DFT-PBEsol run on KYSn2O6 (potassium yttrium tin oxide) (space group P4/mmm, tetragonal) finished: elastic constant C33 = 322.7 GPa, elastic constant C44 = 75.17 GPa
SevenNet-l3i5 (machine-learned potential) run on PbSnGe2 (lead tin germanide) (space group R3m, rhombohedral) finished: V/N = 31.2 Å^3/atom
HSE06@PBE run on InGaAl2Sb4 (indium gallium aluminum antimonide) (space group Pmm2, orthorhombic) finished: calculated E_g (direct) = 1.243 eV
SevenNet-0 (machine-learned potential) run on MnNi2Sb (space group P63/mmc) finished: V/N = 14.7 Å^3/atom; vs lab value: MnNi2Sb (Fm-3m): volume 13.50 Å³/atom (diffraction)
PET-MAD-S 1.6 (machine-learned potential) run on K2Mg3Ga3 (space group R3m) finished: formation energy per atom = 0.14 eV atom⁻¹
SevenNet-0 (machine-learned potential) run on MgScYO4 (magnesium scandium yttrium oxide) (space group Aem2, orthorhombic), under an applied pressure of 12 GPa finished: V/N = 11.2 Å^3/atom
DFT-HSE06 run on VSnTe4 (vanadium tin telluride) (space group P3m1, trigonal), magnetic moments reversed on every other (10-10) plane finished: largest local magnetic moment (spin contribution) = 1.927 Bohr magnetons
rev-vdW-DF2 run on GeSb2Te4, 2D sheet finished: mean NN distance = 2.981 Å, z_max − z_min of the atomic positions = 11.15 Å, lattice parameter a = 4.244 Å, Te-site bond distance averaged over the first neighbor shell = 3.041 Å
DFT-PBE run on InGaAsBi (space group Pmm2, orthorhombic) finished: formation energy per atom = -0.08 eV atom⁻¹
r2SCAN+D4 run on NaSb (sodium antimonide) (space group P63/mmc, hexagonal), wurtzite-type initial configuration finished: density of states N(E) averaged over approximately E_F ± 0.2 eV = 0.724 states/eV per atom
DFT-PBE run on Sn3GeSi2N8 (space group C2, monoclinic), under uniaxial strain of +1.6% in the [010] direction, other dimensions fixed finished: reciprocal of the direction-averaged inverse hole effective mass = 1.653 m₀, E_strain = 2.013 meV/atom, stress along the uniaxial loading direction (positive for tension) = 3.431 GPa
RPBE run on GaB5N3As3 (space group P-6m2, hexagonal) finished: calculated E_g = 0.38 eV
DFT-r2SCAN run on K2FeV2O7 (potassium iron vanadium oxide) (space group P-421m, tetragonal) finished: largest local magnetic moment (spin contribution) = 3.610 Bohr magnetons
revTPSS run on SrGa2 intermetallic (space group P6/mmm, hexagonal) finished: V/N = 25.3 Å^3/atom
DFT-PBEsol run on Cs2SnBrI5 (space group I4mm), +2.4% biaxial strain in the (001) plane, other dimensions held (remark: doubtful: the gap is so narrow that the bands may be inverted) finished: electron band mass = 0.21 m₀
DFT-PBE run on WTaCN (space group Pmm2, orthorhombic) (remark: doubtful: it includes the strain energy of another functional's geometry) finished: formation energy per atom = -0.63 eV atom⁻¹
DFT-PBEsol run on CoCu intermetallic (space group P63/mmc, hexagonal) finished: density of states N(E) averaged over approximately E_F ± 0.2 eV = 1.007 states/eV per atom, mean Fermi velocity ⟨v_F⟩ = 3.287 10⁵ m/s, spin polarisation near the Fermi level = -67.59 %, largest local magnetic moment (spin contribution) = 1.711 Bohr magnetons
DFT-r2SCAN run on MgZn intermetallic (space group Pm-3m, cubic), under an applied pressure of 5 GPa finished: V/N = 16.0 Å^3/atom
DFT-r2SCAN run on Na2CO3 (space group C2/m, monoclinic), +1.5% (001) biaxial strain finished: electron band mass = 0.61 m₀
DFT-PBEsol run on Sn2SSe, sheet, +3.2% uniaxial strain in its plane, at right angles to a shortest lattice vector finished: calculated E_g = 0.97 eV
PET-OMat-S (machine-learned potential) run on AgIn2N (silver indium nitride) (space group P4/mmm, tetragonal) finished: formation energy per atom = 0.68 eV atom⁻¹
DFT-PBEsol run on CsKSnF6 (cesium potassium tin fluoride) (space group P3m1, trigonal), lattice parameters set to CsRbSnF6 values finished: mean NN distance = 2.203 Å, average nearest-neighbor distance at the 12-coordinate K site = 3.128 Å
Stillinger-Weber (force field) run on CdZnS2 (cadmium zinc sulfide) (space group R3m, rhombohedral) finished: G_Hill = 38.47 GPa, VRH Young's modulus = 99.32 GPa, elastic constant C11 = 139.1 GPa, elastic constant C12 = 51.79 GPa, elastic constant C13 = 48.92 GPa, elastic constant C33 = 135.2 GPa
SCAN run on Co2Ni2VGe (cobalt nickel vanadium germanide) (space group P3m1, trigonal), under an applied pressure of 5 GPa finished: calculated E_g = 0.00 eV
DFT-PBE run on HfSiC2 (space group P3m1, trigonal) finished: electron band mass = 0.78 m₀
GW (G₀W₀@PBE) run on ZrHfO4 (space group P-4m2), +2% biaxial strain in the (001) plane finished: calculated E_g = 5.41 eV
PBE+D3(BJ) run on ZrHfS4 (zirconium hafnium sulfide) (space group P-6m2, hexagonal) finished: crystal density = 5.129 g/cm³, mean NN distance = 2.567 Å, lattice parameter a = 3.523 Å, c-axis lattice parameter = 11.99 Å, average nearest-neighbor distance at the 6-coordinate Hf site = 2.564 Å
MACE-MPA-0 (machine-learned potential) run on Ti2TaVS8 (titanium tantalum vanadium sulfide) (space group Cmm2, orthorhombic) finished: V/N = 19.4 Å^3/atom
DFT (LDA) run on MoVS4 (molybdenum vanadium sulfide) (space group P-3m1, trigonal), +1% [1-100] uniaxial strain finished: density of states N(E) averaged over approximately E_F ± 0.4 eV = 0.356 states/eV per atom, spin polarisation near the Fermi level = -9.26 %, largest local magnetic moment (spin contribution) = 0.393 Bohr magnetons
DFT-PBEsol run on HfTi7Si8 (space group Fmmm), +3% biaxial strain in the (100) plane, other dimensions held finished: calculated E_g = 0.00 eV
DFT-PBEsol run on Ga2AlAs3 (gallium aluminum arsenide) (space group Imm2, orthorhombic), biaxially strained by +4.5% in the (001) plane, cell otherwise fixed finished: E_strain = 41.96 meV/atom, mean in-plane normal stress in the tension-positive convention = 5.910 GPa
DFT-PBE run on Ru2CoNiSi8 (space group C2/m), +2% biaxial strain in the (001) plane, other dimensions held finished: mean NN distance = 2.363 Å, minimum first-shell coordination distance d_min of Si = 2.236 Å, longest Si–neighbour distance in the first coordination sphere = 2.950 Å